DFT results

According to vdW-DF-cx, Co2 In1 Sb1 (P-6m2, No. 187) has a mean density of states in a window of roughly ±0.2 eV centred on EF of 0.892 states/eV per atom, an average electron speed at the Fermi level of 3.734 10⁵ m/s, a near-EF spin polarization of -39.28 % and a maximum spin magnetic moment on a single atom of 0.792 Bohr magnetons. At the SevenNet-0 (machine-learned potential) level, Al1 La1 O6 Sr1 Ti1 (F-43m, No. 216) shows a Voigt–Reuss–Hill shear modulus of 98.63 GPa, an aggregate Young's modulus Y (VRH) of 249.7 GPa, a C11 of 291.5 GPa, a C12 of 121.0 GPa, a C44 of 108.7 GPa and a Poisson's ratio (Voigt–Reuss–Hill average) of 0.266. According to PBE0@PBE, a sheet of GaSe has an ionisation energy of 6.61 eV. According to PBEsol, Cu3 Ni1 (R-3m, No. 166) has a magnetization M of 0.04 μB/atom. At the PBEsol level, Ti7NiSi8 (Pm) (-1.5% biaxial strain in the (001) plane) shows a lattice constant a of 6.225 angstrom, a cell length b of 3.575 angstrom, a lattice parameter c of 10.06 angstrom, a calculated density of 4.589 g/cm^3, a nearest-neighbor distance averaged over all atoms of 2.432 angstrom and a shortest Ni nearest-neighbour distance of 2.268 angstrom. At the PBE level, Ag1 Hg1 Pd2 (C2/m, No. 12) (-1% biaxial strain in the (010) plane) shows a total DOS at the Fermi energy of 0.502 states/eV per atom, an E_strained − E_unstrained of 1.879 meV per atom and a mean in-plane stress σ∥ (positive = tensile) of -1.576 GPa. According to PBEsol, GdCoNi4 (Cmmm) (+1% uniaxial strain along [100]) has a mean atomic volume of 13.2 Å^3/atom. At the r2SCAN level, F14 Ge1 Si1 Tl6 (Cmmm, No. 65) (at 3 GPa) shows a calculated lowest direct band-gap energy E_dir of 3.832 eV. At the revPBE level, NbSe2F (Amm2) (at 6 GPa) shows a calculated E_gap of 0.00 eV. At the PBEsol level, Be1 S2 Zn1 (R3m, No. 160) (+3% biaxial strain in the (0001) plane, other dimensions held) shows a static dielectric constant κ of 8.9. According to PET-MAD-S 1.6 (machine-learned potential), Al1 N2 W1 (P3m1, No. 156) has a C44 of 101.7 GPa. At the PBE+D3(BJ) level, Cd1 I1 Sb1 Sn1 (Pmmn, No. 59) shows a distance from Sn to its farthest first-shell neighbor of 3.470 angstrom. According to MACE-MPA-0 (machine-learned potential), Ir2NiSi6 (Immm) has a Voigt–Reuss–Hill shear modulus of 35.41 GPa and an aggregate Young's modulus Y (VRH) of 99.50 GPa. According to PBEsol, Ge1 Hf2 O8 Sn1 (Cmm2, No. 35) has a lowest zone-center optical phonon frequency (negative if imaginary) of 88.53 1/cm, an average ε∞ of 4.661 and a long-wavelength index of refraction (isotropic average) of 2.159. According to vdW-DF, WSbBr (P-6m2) has a mean density of states in a window of roughly ±0.2 eV centred on EF of 0.749 states/eV per atom. At the PBE level, ordered Zr0.25Ti0.75O2 (Cmmm, No. 65) (-0.8% biaxial strain in the (010) plane) shows a lattice constant a of 6.576 angstrom, a cell length b of 6.705 angstrom, a lattice parameter c of 6.052 angstrom, a calculated density of 4.515 g/cm^3, a nearest-neighbor distance averaged over all atoms of 1.968 angstrom and a shortest Zr nearest-neighbour distance of 2.076 angstrom. According to r2SCAN, gallium(III) phosphide has a Poisson's ratio (Voigt–Reuss–Hill average) of 0.243, a Vickers hardness predicted by an empirical model of 8.457 GPa, an isotropic aggregate VP of 6.371 km/s, a transverse acoustic velocity vT in polycrystalline form of 3.711 km/s and an elastic-constant Debye temperature TD of 447.4 K. Experiment gives GaP (F-43m) a Poisson's ratio of 0.244 (isotropic average of measured elastic constants), a microindentation hardness of 9.2 GPa (300 K), a longitudinal speed of sound of 6.3 km/s, a transverse speed of sound of 3.75 km/s and a Debye temperature of 445 K (cubic, 300 K). At the rVV10 level, ordered Sn0.5Ge0.5Te (Pmn21, No. 31) (+0.8% biaxial strain in the (010) plane) shows a distance from Te to its farthest first-shell neighbor of 3.045 angstrom and an out-of-plane strain normal to (010) of -0.472 %. At the revTPSS level, HfMoN2 (P-3m1) shows a mean density of states in a window of roughly ±0.2 eV centred on EF of 0.274 states/eV per atom. At the GFN1-xTB (tight binding) level, rutile TiO2 (P42/mnm) (-1.2% biaxial strain in the (110) plane) shows a mean atomic volume of 9.1 Å^3/atom. As measured, unstrained TiO2 (P42/mnm) has a volume of 10.39 Å³/atom (diffraction). According to PBE0@PBE, a 2D form of Bi3 Sb1 Se6 (+1% uniaxial strain in its plane, at right angles to a shortest lattice vector) (remark: doubtful) has an ionisation energy of 6.36 eV. According to vdW-DF2, ordered Sc0.5In0.5N (R-3m, No. 166) (+1.6% uniaxial strain along [0001], other dimensions held) has a calculated E_gap of 1.82 eV. According to PBE0@PBE, a 2D form of Al2 Ga1 In3 Se6 has a calculated E_gap of 3.34 eV. At the GLLB-SC level, C1 Cl2 P2 Sr2 (C2/m, No. 12) (-3% biaxial strain in the (001) plane) (remark: doubtful) shows a me* of 2.70 mₑ. At the AM05 level, antiperovskite Sc3SnC shows a mean atomic volume of 18.0 Å^3/atom. According to PBE, Co1 Cu2 Ti1 (P4mm, No. 99) (+1.5% biaxial strain in the (001) plane) has a calculated E_gap of 0.00 eV. According to PET-OMat-S (machine-learned potential), ordered Cd0.2Zn0.8S (R3m, No. 160) has a heat of formation of -0.77 eV per atom. According to PET-MAD-S 1.6 (machine-learned potential), ordered Hf0.75Zr0.25O2 (P-42m, No. 111) (+0.5% biaxial strain in the (001) plane) has a mean atomic volume of 11.3 Å^3/atom. At the PBE level, S2 Se2 Te1 Zn5 (R3m, No. 160) (+0.8% biaxial strain in the (10-10) plane) shows a lattice parameter c of 49.99 angstrom, a calculated density of 4.768 g/cm^3, a nearest-neighbor distance averaged over all atoms of 2.434 angstrom, a shortest S nearest-neighbour distance of 2.352 angstrom, a distance from S to its farthest first-shell neighbor of 2.446 angstrom and an out-of-plane strain normal to (10-10) of -0.599 %. According to r2SCANh, O8 Si3 Ti1 (Cmmm, No. 65) (-2.4% biaxial strain in the (100) plane, other dimensions held) has a calculated lowest direct band-gap energy E_dir of 3.411 eV. At the PET-MAD-S 1.6 (machine-learned potential) level, O10 Ta3 V1 (P-4, No. 81) (remark: without LO-TO splitting) shows a highest phonon wavenumber at q = 0 (without LO–TO splitting) of 1012 1/cm. According to PBE, aluminium tantalate (Cmc21, No. 36) (on the lattice of ScTaO4) (remark: doubtful: the result may have an error that comes from the set-up or the analysis) has a ⟨d⟩ from the Al site to its 7 NNs of 2.289 angstrom.